{"formula": "VTl2I5Br", "sg": "I4mm", "case": "on the lattice of Cs2VI5Br", "xc": "HSE06 hybrid DFT", "net magnetic moment [μB/atom]": 0.11}
{"formula": "ordered MgHf0.5Zr0.5N2", "sg": "P2/m", "xc": "HISS+SOC", "volume [Å³/atom]": 11.2}
{"formula": "rutile tin dioxide", "sg": "P42/mnm", "experimental value": "a = 4.738, c = 3.187 Å (tetragonal), density = 6.99 g/cm³ (cassiterite, pure material)", "xc": "HSE06 hybrid DFT", "lattice constant a [Å]": 4.760, "lattice constant c [Å]": 3.193, "density [g/cm³]": 6.920, "mean distance to the nearest neighbour [Å]": 2.060, "shortest distance from O to its first shell of neighbours [Å]": 2.060, "longest distance from O to its first shell of neighbours [Å]": 2.062}
{"formula": "Pb2Ag2Sr", "sg": "P4/nmm", "xc": "DFT-LDA", "formation energy [eV/atom]": -0.26}
{"formula": "Ca2Ag7AuP4", "sg": "Pm", "case": "+2.4% biaxial strain in the (001) plane", "xc": "mBEEF", "density of states within about 0.4 eV of the Fermi level [states/eV per atom]": 0.153}
{"formula": "Ca2Ni4AgSb3", "sg": "P-4m2", "xc": "DFT-LDA", "remark": "doubtful: it includes the strain energy of another functional's geometry", "formation energy [eV/atom]": -0.49}
{"formula": "ZrVW", "sg": "Imma", "xc": "LAK", "density of states within about 0.2 eV of the Fermi level [states/eV per atom]": 1.264}
{"formula": "GaS", "sg": "Cmcm", "xc": "rev-vdW-DF2", "hole mass (harmonic mean over directions) [m_e]": 0.392}
{"formula": "C18H10Cl2N2O4", "sg": "P21/c", "case": "at 2 GPa", "xc": "r²SCAN+D3(BJ)", "lowest optical phonon at the zone centre (negative if imaginary) [cm⁻¹]": 48.98}
{"formula": "AlGa4Y2BN8", "sg": "Amm2", "xc": "r²SCAN50", "computed band gap [eV]": 5.22}
{"formula": "PdRb2H6", "sg": "Fm-3m", "xc": "LDA+SOC", "Poisson's ratio (Hill average)": 0.313, "longitudinal speed of sound in a polycrystal [km/s]": 2.935, "transverse speed of sound in a polycrystal [km/s]": 1.531, "elastic Debye temperature [K]": 203.6}
{"formula": "GaHgGd", "sg": "P63/mmc", "case": "-1% uniaxial strain along [1-100]", "xc": "PET-OMat-S (machine-learned potential)", "volume [Å³/atom]": 23.2}
{"formula": "Fe2CrCSn", "sg": "P4/mmm", "xc": "HSE06 hybrid DFT", "net magnetic moment [μB/atom]": 1.38}
{"formula": "Au4Ni3", "sg": "I4/mmm", "case": "spins ferromagnetic", "xc": "DFT (PBEsol)", "formation energy [eV/atom]": 0.06}
{"formula": "C14H16Cu2N8S4", "sg": "P-1", "case": "at 2 GPa", "xc": "rVV10", "largest spin moment on one atom [μB]": 0.449}
{"formula": "CaC2", "sg": "I4/mmm", "case": "+4.5% biaxial strain in the (001) plane", "xc": "DFT-LDA", "computed band gap [eV]": 1.43}
{"formula": "InYCl6", "sg": "C2/c", "xc": "rev-vdW-DF2", "mean electron effective mass [m_e]": 0.88}
{"formula": "IrKCs2O6", "sg": "Fm-3m", "xc": "DFT (PBEsol)", "lattice constant a [Å]": 8.934, "density [g/cm³]": 5.525, "mean distance to the nearest neighbour [Å]": 2.195}
{"formula": "PtAlMn2", "sg": "P4/mmm", "xc": "DFT-LDA", "remark": "not the ground state", "formation energy [eV/atom]": -0.27}
{"formula": "iron antimonate", "sg": "I41md", "xc": "TPSS", "computed band gap [eV]": 0.00}
{"formula": "CaAlBr6", "sg": "Fm-3m", "xc": "rSCAN", "computed band gap [eV]": 0.00}
{"formula": "ordered Ga0.25Al0.75P", "sg": "Pmm2", "case": "-0.75% biaxial strain in the (100) plane", "xc": "GAM", "remark": "without LO-TO splitting", "highest zone-center phonon frequency [cm-1]": 446}
{"formula": "Ni3Cu7", "sg": "C2/m", "xc": "BEEF-vdW", "density of states within about 0.2 eV of the Fermi level [states/eV per atom]": 0.556}
{"formula": "Hf4Zn2In5", "sg": "P2/m", "xc": "r²SCAN+SOC", "computed band gap [eV]": 0.00}
{"formula": "A15 IrV3", "sg": "Pm-3n", "experimental value": "volume = 13.70 Å³/atom (diffraction)", "xc": "PET-MAD-S 1.6 (machine-learned potential)", "volume [Å³/atom]": 13.4}
{"formula": "RhPtW6", "sg": "P4/mmm", "xc": "PBEsol+DMFT", "computed band gap [eV]": 0.00}
{"formula": "MgLi2SiTe4", "sg": "I-4", "case": "on the lattice of Li2MgGeTe4", "xc": "HSE06 hybrid DFT", "computed band gap [eV]": 2.61}
{"formula": "Ga2V5C3", "sg": "R-3m", "xc": "r2SCAN meta-GGA", "lattice constant a [Å]": 2.919, "lattice constant c [Å]": 45.60, "density [g/cm³]": 6.367, "mean distance to the nearest neighbour [Å]": 2.149}
{"formula": "Sc2NaSbO6", "sg": "R3", "case": "on the lattice of NaSc2BiO6", "xc": "DD-r²SCANH", "computed smallest direct gap [eV]": 5.966}
{"formula": "Au5Zn3", "sg": "P4/mmm", "case": "+1.5% biaxial strain in the (001) plane", "xc": "r2SCAN meta-GGA", "lattice constant a [Å]": 3.286, "lattice constant c [Å]": 12.06, "density [g/cm³]": 15.05, "mean distance to the nearest neighbour [Å]": 2.710, "shortest distance from Au to its first shell of neighbours [Å]": 2.685, "longest distance from Au to its first shell of neighbours [Å]": 3.286}
{"formula": "ordered Fe2CoSi0.5Ge0.5", "sg": "P-4m2", "case": "+6.75% shear strain between [001] and [100]", "xc": "r2SCAN meta-GGA", "density of states within about 0.2 eV of the Fermi level [states/eV per atom]": 0.609, "spin polarisation near the Fermi level [%]": -29.64, "largest spin moment on one atom [μB]": 2.823, "energy relative to the unstrained cell [meV/atom]": 23.87, "shear stress [GPa]": 10.18}
{"formula": "ordered In4Al0.5Ga0.5P3Bi2", "sg": "C2", "xc": "PET-OMAD-S (machine-learned potential)", "remark": "without LO-TO splitting", "highest zone-center phonon frequency [cm-1]": 351}